Task: estimate the HSE06@PBE result for rutile-type SiO$_2$.
Answer: computed band-gap energy 7.6 eV
Experimentally, it has an optical gap of 8.75 eV (single crystal, 290 K, optical absorption threshold).

Q: What does r2SCAN give for SnBi$_2$NiO$_6$ [R3]?
A: The total magnetic moment per atom is 0.2 μB per atom.

Task: estimate the PET-OMAD-S (machine-learned potential) result for ordered Zr$_{0.25}$Hf$_{0.75}$Si [Pmm2].
Answer: formation energy -0.6 eV per atom

Q: What does PET-MAD-S 1.6 (machine-learned potential) give for In [P6/mmm]?
A: The G$_{VRH}$ is 6.34 GPa, the polycrystalline Young's modulus (Hill) is 18.03 GPa and the Poisson's ratio (Hill) is 0.421.
Measurements on In (I4/mmm) find a Poisson's ratio of 0.4498 (293 K). Measurements on In (face-centred tetragonal, I4/mmm) find a shear modulus of 3.73 GPa and a Young's modulus of 10.8 GPa.

Task: estimate the SevenNet-l3i5 (machine-learned potential) result for Mn$_2$YLaO$_6$ [P$\bar{3}$m1].
Answer: bulk modulus B$_0$ 144 GPa

Task: estimate the optB88-vdW result for 2H-TaS$_2$ [P6$_3$/mmc].
Answer: mean atomic volume 20 Å³ per atom
When TaS2 (P63/mmc) is measured, the volume is 19.18 Å³/atom (diffraction).

Task: estimate the PBEsol result for 2H-CoBaO$_3$ [P6$_3$/mmc] ((0001) in-plane biaxial strain of +1%).
Answer: DOS near E$_F$ (about ±0.2 eV) 0.467 states/eV per atom, spin polarization near the Fermi level -96.09 %, maximum site-projected spin moment 0.793 μB, strain-induced change in total energy 1.527 meV/atom and mean in-plane stress σ$_∥$ (positive = tensile) 2.171 GPa
Experimentally, unstrained CoBaO3 (hexagonal, chains of face-sharing CoO6 octahedra, P63/mmc) has an ordered moment of 0.53 μB (for Co, neutron powder diffraction).

Task: estimate the r2SCAN result for ordered Sn$_{0.25}$Ge$_{0.25}$Si$_{0.5}$O$_2$ [P1] (+3% equibiaxial strain in (001), other strain components zero).
Answer: computed lowest direct bandgap 3.650 eV